{"formula": "InGa2AlS6", "sg": "C2/c", "case": "(0 0 1) surface, t_film = 12.4 Å", "xc": "hybrid DFT (HSE06)", "calculated smallest direct gap [eV]": 2.582}
{"formula": "HfSeTe", "sg": "C2/m", "xc": "HSE06+D3(BJ)", "calculated smallest direct gap [eV]": 0.589}
{"formula": "clinopyroxene NaScGe2O6", "case": "(0 0 1) surface, t_film = 5.3 Å", "xc": "HISS", "calculated smallest direct gap [eV]": 4.807}
{"formula": "Tl2HgGeTe4", "sg": "I-42m", "xc": "hybrid DFT (HSE06)", "calculated smallest direct gap [eV]": 0.965}
{"formula": "RbNa2AuO2", "sg": "Pnnm", "case": "(1 0 0) surface, t_film = 11.2 Å", "xc": "HISS+SOC", "calculated smallest direct gap [eV]": 2.794}
{"formula": "Ga5AlP4As2", "sg": "Cm", "xc": "r2SCAN+D3(BJ)-ATM", "calculated smallest direct gap [eV]": 1.737}
{"formula": "IrSiTe", "sg": "P21/c", "case": "(1 0 0) surface, t_film = 5.8 Å", "xc": "hybrid DFT (HSE06)", "calculated smallest direct gap [eV]": 0.731}
{"formula": "Ge2Sb2SeTe4", "sg": "Cm", "case": "(0 1 0) surface, t_film = 5.9 Å", "xc": "HSEsol", "calculated smallest direct gap [eV]": 1.423, "experiment": "Ge2Sb2SeTe4 (alloy, R-3m): band gap 0.59 eV (film, FTIR reflectance and ellipsometry)"}
{"formula": "RbHgBr3", "sg": "C2/m", "case": "(001) surface, 15.3 Å film", "xc": "DFT (LDA)", "calculated smallest direct gap [eV]": 2.502}
{"formula": "BaHfP2", "sg": "R-3m", "case": "(11-20) surface, t_film = 3.9 Å", "xc": "HSE12", "calculated smallest direct gap [eV]": 1.991}
{"formula": "Sr2In2O5", "sg": "C2/m", "case": "(100) surface, 9.6 Å film", "xc": "DFT (r2SCAN)", "calculated smallest direct gap [eV]": 2.221}
{"formula": "MgPbSnSe3", "sg": "P3m1", "xc": "hybrid DFT (HSE06)", "calculated smallest direct gap [eV]": 0.663}
{"formula": "In2GaAlTe4", "sg": "I-42m", "case": "(100) surface, 12.4 Å film", "xc": "HISS", "calculated smallest direct gap [eV]": 0.723}
{"formula": "AcGaF6", "sg": "R-3m", "xc": "HISS", "calculated smallest direct gap [eV]": 9.832}
{"formula": "Hf2ZrS3Se3", "sg": "P31m", "case": "isolated sheet, thickness of 2 layers", "xc": "HSEsol+SOC", "calculated smallest direct gap [eV]": 2.015, "hole mass (harmonic mean over directions) [m_e]": 0.202}
{"formula": "Ta2SnO6", "sg": "C2/m", "case": "(1 1 0) surface, t_film = 7.1 Å", "xc": "hybrid DFT (HSE06)", "remark": "doubtful: the cells may differ in a second way, such as a distortion that only some of them made, so their differences needn't come from the stated change", "calculated smallest direct gap [eV]": 3.874}
{"formula": "SrCuBiS3", "sg": "P21/m", "xc": "hybrid DFT (HSE06)", "calculated smallest direct gap [eV]": 1.924}
{"formula": "RaCd2P2", "sg": "P-3m1", "case": "(11-20) surface, t_film = 6.6 Å", "xc": "DFT (r2SCAN)", "calculated smallest direct gap [eV]": 0.713}
{"formula": "BiTaO4 (bismuth orthotantalate)", "sg": "Cm", "case": "(0 1 0) surface, t_film = 5.9 Å", "xc": "HISS", "calculated smallest direct gap [eV]": 5.360, "experiment": "bulk BiTaO4 (P-1): band gap 3.06 eV (powder, UV-vis diffuse reflectance)"}
{"formula": "GaF3 (gallium(III) fluoride)", "sg": "R-3c", "case": "(10-10) surface, t_film = 7.2 Å", "xc": "HISS", "calculated smallest direct gap [eV]": 7.819, "experiment": "bulk GaF3 (R-3c): band gap 9.8 eV"}
{"formula": "Rb2PdN2O4Cl2", "sg": "Cmce", "case": "(100) surface, 7.6 Å film", "xc": "hybrid DFT (HSE06)", "calculated smallest direct gap [eV]": 3.589}
{"formula": "MgAl2Se4", "sg": "R-3m", "case": "isolated sheet, thickness of 2 layers", "xc": "HSE06+D3", "calculated smallest direct gap [eV]": 2.231, "hole mass (harmonic mean over directions) [m_e]": 0.579}
{"formula": "TiCl2 (titanium(II) chloride)", "sg": "Fmm2", "case": "isolated sheet, thickness of 3 layers", "xc": "DFT (LDA)", "calculated smallest direct gap [eV]": 1.128}
{"formula": "SbS2", "sg": "C2/m", "xc": "HSE06+D3", "calculated smallest direct gap [eV]": 1.485}